DFT results

Within vdW-DF-C09, an In_Zn center in cubic Be4PdZn (F-43m, No. 216) (1 out of 4) is found to have a density of states within about 0.4 eV of the Fermi level of 0.157 states/eV per atom.

A Bi_Te center in zinc blende mercury telluride (6.25% Bi doping) was studied in PBE (remark: doubtful), where its net spin moment of the cell equals 0.313 μB and its largest spin moment on one atom equals 0.034 μB.

CuAu-ordered InGaSb2 (P-4m2) was studied in PW91, where its computed gap between filled and empty levels equals 0.000 eV.

HfIn2N3 (Immm) was studied in PBEsol, where its mean distance from In to its 6 nearest neighbours equals 2.404 Å.

The (010) face of monoclinic AlAs2Ga (Cm, No. 8) (8.0 Å thick film) was studied in PBEsol, where its ionization potential equals 5.20 eV.

Within LDA, a (0001) film of Mg3Au (about 8 Å thick, with Mn for the outermost Mg) is found to have a density of states within about 0.2 eV of the Fermi level of 0.528 states/eV per atom, a spin polarisation near the Fermi level of -6.56 % and a largest spin moment on one atom of 3.905 μB.

layered hexagonal aluminum nitride (P63/mmc, No. 194) was studied in PBE, where its formation energy equals -1.23 eV/atom. In experiments on AlN (P63mc), the formation enthalpy is -76.5 kcal/mol, or -1.66 eV/atom (298 K).

An isolated sheet of α-lead(II) oxide (2 monolayers) was studied in HSE06@PBE, where its electron affinity equals 2.03 eV.

Within optB88-vdW, a Hg_Ga center in hexagonal GaInSe2 (P63mc, No. 186) (-1.5% (0001) epitaxial strain, dopant fraction 1/8) (remark: doubtful: the moment doesn't fit the electron count, so bands are partly filled on this k-mesh) is found to have a computed widest gap near the Fermi level of 0.489 eV and a computed gap between filled and empty levels of 0.000 eV.

A Br_Se center (site 1 of 2) in monoclinic Ge2SSe3 (C2, No. 5) (+2% biaxial strain in the (100) plane ({001} in the parent tetragonal cell), 1/18 doping) was studied in PBEsol, where its computed widest gap near the Fermi level equals 0.909 eV and its computed gap between filled and empty levels equals 0.082 eV.

orthorhombic CdMgSc2V2 (Cmmm, No. 65) was studied in PET-OMat-S (machine-learned potential), where its formation energy equals 0.11 eV/atom.

zinc blende cadmium oxide was studied in r²SCAN, where its shear modulus (Hill average) equals 15.64 GPa, its Young's modulus (Hill average) equals 44.77 GPa, its elastic constant C11 equals 116.2 GPa, its elastic constant C12 equals 104.0 GPa, its elastic constant C44 equals 28.81 GPa and its Poisson's ratio (Hill average) equals 0.431.

cubic zirconium(IV) nitride (I-43d, No. 220) was studied in PBE, where its volume equals 16.1 Å³/atom.

hexagonal zirconium nitride (P63/mmc, No. 194) was studied in PBEsol, where its lattice constant a equals 3.165 Å, its lattice constant c equals 5.443 Å, its density equals 7.401 g/cm³, its mean distance to the nearest neighbour equals 2.278 Å and its shortest distance between two atoms equals 2.278 Å. As measured, ZrN (Fm-3m) has a density of 7.29 g/cm³.

tetragonal AlCo2Fe3Ni2 (I4mm, No. 107) was studied in PBEsol, where its magnetic moment equals 1.49 μB/atom.

Within r²SCAN, the (11-20) face of trigonal BGaInP3 (P3m1, No. 156) (7.5 Å thick film) is found to have an ionization potential of 5.30 eV.

Within r²SCAN, a neutral V_Te center in rhombohedral Pb2STe (R-3m, No. 166) (28-atom supercell, referenced to the pure elements) is found to have a formation energy of 2.43 eV.

Hf2ZrTaSe8 (C2/m) was studied in PBE+D3(BJ), where its volume equals 23.3 Å³/atom.

tetragonal NbTaTe8 (P422, No. 89) was studied in SevenNet-0 (machine-learned potential) (remark: doubtful: the cell and its end members may not have kept one structure), where its energy of mixing from NbTe4 and TaTe4 in the P4/mcc structure equals -0.842 meV/atom.

CdBiO2Br (P21/m) was studied in PBE+D3(BJ), where its shear modulus (Hill average) equals 17.15 GPa, its Young's modulus (Hill average) equals 45.69 GPa, its Poisson's ratio (Hill average) equals 0.332, its longitudinal speed of sound in a polycrystal equals 3.097 km/s, its transverse speed of sound in a polycrystal equals 1.552 km/s and its elastic Debye temperature equals 190.3 K.

Within PBE, a neutral Ge-on-P antisite (site 3 of 3) in a sheet of GeP (36-atom cell, Ge-rich) is found to have a formation energy of 1.30 eV.

Within r²SCAN, a Hf_Ti center (site 3 of 3) in trigonal Al2C4Ta3Ti3 (P3m1, No. 156) (1 out of 12) is found to have a lattice constant a of 3.113 Å, a lattice constant c of 18.76 Å, a mean distance from the doped site to its 3 nearest neighbours of 2.192 Å and a change in volume per atom of 0.780 %.

Within PBE, a neutral Ba_i center in monoclinic barium titanate (Pm, No. 6) (30-atom supercell, referenced to the pure elements) (remark: doubtful) is found to have a formation energy of 8.39 eV.

Within HSE06@PBE, an isolated sheet of rhombohedral cadmium chloride (R-3m, No. 166) (3 monolayers) is found to have a computed band gap of 4.94 eV. In experiments on bulk CdCl2 (R-3m), the band gap is 6.4 eV (single crystal, near-normal-incidence reflectance).

Within PBEsol, the (11-20) face of rhombohedral MgO2Zn (R3m, No. 160) (6.5 Å thick film) is found to have a mean distance to the nearest neighbour of 1.903 Å, a distance between the film's outermost nuclei of 4.895 Å and a shortest distance between two atoms of 1.850 Å.

The (001) surface of SrPtIn2 (Cmcm) (8.0 Å film) was studied in PBEsol (remark: doubtful: it includes the strain energy of another functional's geometry), where its surface energy equals 1.10 J/m2.

monoclinic AlGaIn2N4 (Pm, No. 6) was studied in PBEsol+D3, where its volume equals 13.0 Å³/atom.

Within PBE, CuPt-type AlInP2 is found to have a volume of 23.5 Å³/atom.

monoclinic titanium orthosilicate (C2, No. 5) was studied in r2SCANh, where its computed widest gap near the Fermi level equals 5.338 eV and its computed gap between filled and empty levels equals 5.338 eV.

Within PBE, body-centered cubic barium is found to have a volume of 63.2 Å³/atom. As measured, it has a volume of 62.50 Å³/atom (5 K, diffraction).

Within PBEsol, a neutral V_Te center in a sheet of HfS2TaTe2 (36 atoms per supercell) is found to have a height between the outermost atoms of 4.082 Å, a mean outward shift of the defect site's first shell of neighbours of 0.397 Å and a largest shift of a host atom of 0.445 Å.

tetragonal AuCoPb4 (I422, No. 97) was studied in SevenNet-l3i5 (machine-learned potential), where its formation energy equals 0.14 eV/atom.